First-principles data

α-GeSe [Pnma] by r2SCAN+rVV10 (remark: without LO-TO splitting) → highest optical phonon frequency at Γ 236 cm⁻¹ [measured: GeSe (gamma, hexagonal layered, P63mc): highest zone-centre phonon 269 cm⁻¹ (Raman spectroscopy)]
TlAcTe₂ [I4₁/amd] by r2SCAN+rVV10 (remark: without LO-TO splitting) → highest optical phonon frequency at Γ 109 cm⁻¹
K₈Li₆Be₆GeF₃₀ [P3] by r2SCAN+rVV10 (remark: without LO-TO splitting) → highest optical phonon frequency at Γ 895 cm⁻¹
LiAgTe [P4/nmm] by r2SCAN+rVV10 (remark: without LO-TO splitting) → highest optical phonon frequency at Γ 247 cm⁻¹
Rb₃TaO₄ [Cm] by r²SCAN (remark: without LO-TO splitting) → highest optical phonon frequency at Γ 849 cm⁻¹
KHgScSe3 [Cmcm] by r2SCAN+rVV10 (remark: without LO-TO splitting) → highest optical phonon frequency at Γ 249 cm⁻¹
FeAsS [P21] by r²SCAN (remark: without LO-TO splitting) → highest optical phonon frequency at Γ 446 cm⁻¹
BiSeCl [Pnma] by r2SCAN+rVV10 (remark: without LO-TO splitting) → highest optical phonon frequency at Γ 215 cm⁻¹
PbSb₂S₄ [R-3m] by r²SCAN (remark: without LO-TO splitting) → highest optical phonon frequency at Γ 270 cm⁻¹
KPt2S3 [R-3m] by r2SCAN+rVV10 (remark: without LO-TO splitting) → highest optical phonon frequency at Γ 356 cm⁻¹
Li₂PbO₃ [C2/c] by r²SCAN (remark: without LO-TO splitting) → highest optical phonon frequency at Γ 629 cm⁻¹
elpasolite Cs₂NaLaBr₆ by r2SCAN+rVV10 (remark: without LO-TO splitting) → highest optical phonon frequency at Γ 193 cm⁻¹
LiTl₂GaF₆ [Fm-3m] by r²SCAN (remark: without LO-TO splitting) → highest optical phonon frequency at Γ 496 cm⁻¹
YCuOSe [P4/nmm] by r2SCAN+rVV10 (remark: without LO-TO splitting) → highest optical phonon frequency at Γ 535 cm⁻¹
Lu3GaZr2F20 [Pmn21] by r²SCAN (remark: without LO-TO splitting) → highest optical phonon frequency at Γ 636 cm⁻¹
Cs2GeF6 [Fm-3m] by r²SCAN (remark: without LO-TO splitting) → highest optical phonon frequency at Γ 598 cm⁻¹ [measured: highest zone-centre phonon 614 cm⁻¹ (powder, Raman)]
Tl₂CaF₄ [I4/mmm] by r²SCAN (remark: without LO-TO splitting) → highest optical phonon frequency at Γ 374 cm⁻¹
Rb₃Lu₂(AsO₄)₃ [C2/c] by r²SCAN (remark: without LO-TO splitting) → highest optical phonon frequency at Γ 923 cm⁻¹
AsPO4 [Cc] by r²SCAN (remark: without LO-TO splitting) → highest optical phonon frequency at Γ 1184 cm⁻¹
NaGeBr₃ [R3c] by GGA-PBEsol (remark: without LO-TO splitting) → highest optical phonon frequency at Γ 196 cm⁻¹
Ba₂LuTaO₆ [Fm-3m] by r²SCAN (remark: without LO-TO splitting) → highest optical phonon frequency at Γ 825 cm⁻¹
CsSrBr₃ [Pnma] by r2SCAN+rVV10 (remark: without LO-TO splitting) → highest optical phonon frequency at Γ 167 cm⁻¹
SbAsO4 [P21/m] by r²SCAN (remark: without LO-TO splitting) → highest optical phonon frequency at Γ 896 cm⁻¹
CsScTe₂ [P6₃/mmc] by r2SCAN+rVV10 (remark: without LO-TO splitting) → highest optical phonon frequency at Γ 247 cm⁻¹